DFT results

compound	symmetry	case	method	volume [Å³ per atom]	experiment
BaMgO8Sn2Sr2	P-3m1	-	r2SCAN	15.3	-
Hf2NbO8Zr	Pmm2	-	SCAN	10.9	-
SbTaC2	P63mc	-	LDA	17.4	-
LiSbSe2	I41/amd	-1.5% biaxial strain in the (100) plane	r2SCAN	22.4	-
AlGa2P3	Imm2	-	PBEsol	20.2	-
HfO6Sr2Ti	Fm-3m	+2.4% biaxial strain in the (001) plane	PET-MAD-S 1.6 (machine-learned potential)	13.4	-
Al2B3N5	R3m	-	PET-OMat-S (machine-learned potential)	7.8	-
MoNbSe4	Cm	-1.5% uniaxial strain along [100]	rev-vdW-DF2	20.6	-
CoNiSi4	P4/mmm	-	PBEsol	12.6	-
Hg2MgS3	Pmn21	-	LDA	23.8	-
CoO4SiZn	Imma	+2% biaxial strain in the (100) plane	rigid-ion Morse (force field)	10.2	-
spherocobaltite (cobalt(II) carbonate)	-	spins alternating (0001) planes	PBE	9.5	CoCO3 (R-3c): volume = 9.39 Å³/atom (diffraction)
GaInO3	R-3	at 8 GPa	PET-OMAD-S (machine-learned potential)	10.8	GaInO3 (P63/mmc) at ambient pressure: volume = 11.42 Å³/atom (diffraction)
molybdenum diphosphide (MoP2)	C2/m	-	SevenNet-0 (machine-learned potential)	14.7	-
nickel monosilicide (NiSi)	Pmmn	-	optB86b-vdW	11.6	NiSi (Pnma): volume = 12.09 Å³/atom (diffraction)
CHfNZr	P3m1	+2.4% uniaxial strain along [1-100]	PBE	12.6	-
CdLi2Pb	Fm-3m	-	PBEsol	19.2	volume = 18.71 Å³/atom (diffraction)
copper peroxide (CuO2)	Cmcm	-	r2SCAN+rVV10	9.4	CuO2 (Fmmm): volume = 18.93 Å³/atom (diffraction)
Al3In2N7Sc2	R3m	-	r2SCAN	10.4	-
LiPrTl2	R-3m	-3.6% biaxial strain in the (10-10) plane	PBE	25.6	-
Al3GaIn2N6	Cm	-	PET-OMat-S (machine-learned potential)	12.4	-
Cs2AuInBr6	Fm-3m	-	AM05	33.2	-
AuPd2	Cmcm	at 8 GPa	PBEsol	14.8	-
Al2NP	R3m	-2.25% uniaxial strain along [0001]	PET-OMat-S+D3(BJ) (machine-learned potential)	14.7	-